DFT results

| Crystal | Symmetry | Case | experiment | Functional | Remark | Result |
|---|---|---|---|---|---|---|
| Al2SeS | #31 | - | - | WC | doubtful: it includes the strain energy of another functional's geometry | formation energy -0.7 eV/atom |
| Ge5SSe2Te2 | #8 | -4.5% biaxial strain in (001), no Poisson relaxation | - | PBEsol | doubtful | strain energy 37.37 meV/atom |
| Ge3Si7 | #160 | biaxially strained by +1.5% in the (0001) plane | - | PBE | - | lattice parameter along the a axis 3.979 angstrom; lattice parameter c 47.74 angstrom; density ρ 3.154 g/cm^3; mean nearest-neighbour distance 2.400 angstrom; shortest Si–neighbor distance in the first coordination shell 2.366 angstrom; largest Si–ligand distance in the first coordination shell 2.434 angstrom |
| In4AgNi6Pd | #25 | - | - | PW91 | - | density of states N(E) averaged over approximately EF ± 0.4 eV 0.750 states/eV per atom |
| Au3Mg | #65 | - | - | PBE | - | density ρ 14.41 g/cm^3; mean nearest-neighbour distance 2.901 angstrom; lattice parameter along the a axis 5.802 angstrom; b lattice parameter 5.861 angstrom; lattice parameter c 4.171 angstrom; mean distance d_avg of the 12 nearest atoms from the Au site 2.927 angstrom |
| Ta5VN6 | P-6 | -0.5% uniaxial strain along [1-100] | - | r²SCAN | - | lattice parameter along the a axis 5.155 angstrom; lattice parameter c 5.747 angstrom; density ρ 13.01 g/cm^3; mean nearest-neighbour distance 2.067 angstrom; shortest N–neighbor distance in the first coordination shell 2.029 angstrom; largest N–ligand distance in the first coordination shell 2.165 angstrom |
| manganese selenate | #63 | ISPIN = 1 | MnSeO4 (Pnma): volume 13.39 Å³/atom (diffraction) | PBEsol | - | mean atomic volume 11 A^3/atom |
| Fe2Pt3PdNi2 | Pmm2 | - | - | PET-OMat-S (machine-learned potential) | - | lowest optical-branch frequency at the BZ center (negative for an imaginary mode) 85.22 1/cm |
| Al3InO6 | #146 | biaxially strained by +2% in the (0001) plane | - | MACE-MPA-0 (machine-learned potential) | - | strain energy 10.91 meV/atom; avg. in-plane stress (+ = tension) 8.742 GPa |
| In3GaO6 | #8 | +2.4% biaxial strain in (001), no Poisson relaxation | - | LDA | - | me* 0.15 m₀ |
| Mo4SSe7 | Pm | -1.2% uniaxial strain along [100] | - | rev-vdW-DF2 | - | mean atomic volume 21 A^3/atom |
| TaNbP2 | Pc | +1% biaxial strain in the (001) plane | - | PBEsol | - | mean atomic volume 16 A^3/atom |
| GeSi3O8 | #65 | +2.4% biaxial strain in (001), no Poisson relaxation | - | PBE0@PBE | - | calculated bandgap energy 6.2 eV |
| Zn5SeTe4 | R3m | - | - | Stillinger-Weber (force field) | - | arithmetic mean of the Voigt and Reuss shear moduli 24.31 GPa; E_Hill 64.38 GPa; stiffness matrix element C11 96.22 GPa; stiffness matrix element C12 46.35 GPa; stiffness matrix element C13 41.57 GPa; stiffness matrix element C33 97.55 GPa |
| WSSe | #156 | - | - | rev-vdW-DF2 | - | lattice parameter along the a axis 3.234 angstrom; lattice parameter c 25.49 angstrom; density ρ 8.482 g/cm^3; mean nearest-neighbour distance 2.472 angstrom |
| WHfCN | #160 | - | - | PET-OMat-S (machine-learned potential) | - | arithmetic mean of the Voigt and Reuss shear moduli 152.9 GPa; E_Hill 390.7 GPa; stiffness matrix element C11 491.1 GPa; stiffness matrix element C12 201.7 GPa; stiffness matrix element C13 197.4 GPa; stiffness matrix element C33 466.2 GPa |